Within DFT-HSE06, PdAuAg (space group I4mm) is found to have a calculated band gap E_g of 0.00 eV. Within DFT-r2SCAN, intermetallic SrCu3Ga (space group I4mm, tetragonal) is found to have a calculated band gap E_g of 0.00 eV. Within DFT-HSE06, Al3BNP3 (space group Cm, monoclinic) (at 2 GPa) is found to have a calculated band gap E_g of 0.88 eV. Within DFT-PBEsol, HfTa2 (space group P-6m2) (on the lattice of HfZr2) is found to have a calculated band gap E_g of 0.00 eV. CaSnO3 (calcium tin oxide) (space group C2/m, monoclinic) was studied in HISS, where its calculated band gap E_g equals 4.94 eV. Experiment gives CaSnO3 (perovskite, Pnma) an optical gap of 4.44 eV. Within DFT-HSE06, VPbO2 (space group R-3m) (+3% uniaxial strain along [1-100], other dimensions held) is found to have a calculated band gap E_g of 0.00 eV. Ge5SSe2Te2 (space group R3m, rhombohedral) (+1% biaxial strain in the (0001) plane) was studied in DFT-HSE06, where its calculated band gap E_g equals 0.56 eV. Within DFT-HSE06, CsScS2 (cesium scandium sulfide) (space group P63/mmc, hexagonal) (-3% uniaxial strain along [1-100]) is found to have a calculated band gap E_g of 2.47 eV. Within HSE12, Cs2CaTe2 (cesium calcium telluride) (space group Ibam, orthorhombic) is found to have a calculated band gap E_g of 3.19 eV. AcZn2PAs4 (space group I-42m, tetragonal) was studied in rSCAN, where its calculated band gap E_g equals 0.00 eV. Within DD-RSH-CAM, ZnTe (zinc telluride) is found to have a calculated band gap E_g of 2.58 eV. In the lab, it shows a band gap of 2.28 eV (zincblende, 300 K). Within DFT-r2SCAN, InGa3N3Sb (space group Pm) is found to have a calculated band gap E_g of 0.00 eV. Within HSEsol, Mn2AlB2 MAB phase (+3% biaxial strain in the (001) plane) is found to have a calculated band gap E_g of 0.00 eV. In the lab, unstrained Mn2AlB2 (Cmmm) shows a band gap of 0 eV (metallic, no gap). CaTi2O4-type MgAl2O4 (+2.25% uniaxial strain along [100], other dimensions held) was studied in DFT-r2SCAN, where its calculated band gap E_g equals 5.95 eV. M-YTaO4 (space group C2/c) was studied in DFT-HSE06, where its calculated band gap E_g equals 5.66 eV. Experiment gives it an optical gap of 5.0 eV (single crystal, absorption edge from Tauc plots of polarized transmittance). MnCo2Ge (space group Fm-3m) (+1.6% uniaxial strain along [111]) was studied in WC, where its calculated band gap E_g equals 0.00 eV. In experiments on unstrained MnCo2Ge (L21 Heusler, Fm-3m), the band gap is 0 eV (metallic, no gap). Within DFT-HSE06, MgCd3S4 (space group C2/m) is found to have a calculated band gap E_g of 1.53 eV. intermetallic YScAu2Ga2 (space group P-3m1, trigonal) was studied in r2SCAN+SOC, where its calculated band gap E_g equals 0.00 eV. Within DFT-HSE06, Hf2ZrSiO8 (space group I-4) is found to have a calculated band gap E_g of 5.92 eV. Within r2SCAN0, RbCdBiF6 (space group P312) (on the lattice of RbHgBiF6) is found to have a calculated band gap E_g of 6.91 eV. Within HISS, WPtMo2S8 (tungsten platinum molybdenum sulfide) (space group P-6m2, hexagonal) is found to have a calculated band gap E_g of 0.00 eV. HfNbCSn (space group P63mc) was studied in DFT-PBEsol, where its calculated band gap E_g equals 0.00 eV. CaSnTe2 (calcium tin telluride) (space group P1, triclinic) was studied in DFT-HSE06, where its calculated band gap E_g equals 0.41 eV. Within DD-RSH-CAM, NaAuC2 (sodium gold carbide) (space group P-6m2, hexagonal) is found to have a calculated band gap E_g of 3.97 eV.